Simulation summary

crystal & symmetry & system & functional & remark & result & experiment \\
\hline
VFe$_3$N & P4/mmm & -1% biaxial strain in the (110) plane & DFT (LDA) & doubtful & energy relative to the unstrained structure 3.684 meV atom⁻¹; direction-averaged in-plane stress σ$_{ip}$ (positive for tension) -5.934 GPa & - \\
Nb$_3$Ni$_2$Al$_7$ & Fmmm & - & PET-OMat-S (machine-learned potential) & - & formation energy -0.23 eV per atom & - \\
ordered Hf$_{0.8}$Zr$_{0.2}$C & R$\bar{3}$m & -1.5% biaxial strain in the (0001) plane & PET-OMAD-S (machine-learned potential) & - & energy relative to the unstrained structure 7.732 meV atom⁻¹; direction-averaged in-plane stress σ$_{ip}$ (positive for tension) -6.965 GPa & - \\
TaCr$_2$CN$_2$ & Amm2 & - & DFT-PBEsol & - & net magnetization 0.10 μ_B/atom & - \\
BC8 germanium & - & - & DFT-PBE & - & longitudinal acoustic velocity (polycrystalline average) 4.441 km/s; transverse sound velocity v$_t$ of the polycrystalline aggregate 2.613 km/s; Debye temperature from elastic constants 307.5 K & Ge (Fd-3m): longitudinal speed of sound 5.41 km/s, transverse speed of sound 3.18 km/s (298 K, quasi-isotropic); Ge (diamond cubic, Fd-3m): Debye temperature 378 K (calorimetric, from low-temperature heat capacity) \\
BAlNSb & Pmm2 & at 9 GPa & DFT-PBEsol & - & mean density of states in a window of roughly ±0.2 eV centred on E$_F$ 0.218 states/eV per atom; Fermi-surface average of v$_F$ 7.735 10⁵ m/s & - \\
manganese disulfide & R$\bar{3}$m & - & rev-vdW-DF2 & - & calculated energy band gap 0.00 eV & MnS2 (Pa-3): band gap 2.0 eV (approximate value quoted from Zhou et al.) \\
Ba2CoCuO6 & P-3m1 & -1.5% uniaxial strain along [0001] & DFT-PBEsol & doubtful & largest local spin magnetic moment μ$_{spin}$ 0.690 μ_B; energy relative to the unstrained structure -1.455 meV atom⁻¹; σ$_{uniaxial}$ (tensile > 0) -3.893 GPa & - \\
AgGaSeTe & P3m1 & - & PBEsol+D3(BJ) & - & mean density of states in a window of roughly ±0.2 eV centred on E$_F$ 0.426 states/eV per atom & - \\
Cr$_2$AlAs & P2$_1$ & -3% biaxial strain in the (100) plane & DFT-PBEsol & - & maximum distance from Al to its first-shell neighbors 2.935 Å; out-of-plane strain normal to (100) 2.162 % & - \\
BeGeCTe & I2$_1$2$_1$2$_1$ & - & PET-MAD-S 1.6 (machine-learned potential) & - & lowest zone-center optical phonon frequency (negative if imaginary) 108.3 cm⁻¹ & - \\
Ba2BiTaO6 & Pmm2 & - & r2SCAN+rVV10 & - & electron effective mass 1.12 m_0 & - \\
AuAg$_2$In & P3m1 & - & DFT-PBE & - & lowest zone-center optical phonon frequency (negative if imaginary) 41.50 cm⁻¹ & - \\
La5YO9 & P3m1 & - & DFT-PBE & doubtful & directionally averaged hole effective mass (harmonic mean) 4.498 m_0 & - \\
lithium cobalt arsenate & Pnma & - & DFT-r2SCAN & - & largest local spin magnetic moment μ$_{spin}$ 2.670 μ_B & - \\
ordered Ge$_{0.25}$Si$_{0.75}$ & P3m1 & +0.8% uniaxial strain along [0001] & PBE0@PBE & - & calculated minimum direct energy gap 1.896 eV & - \\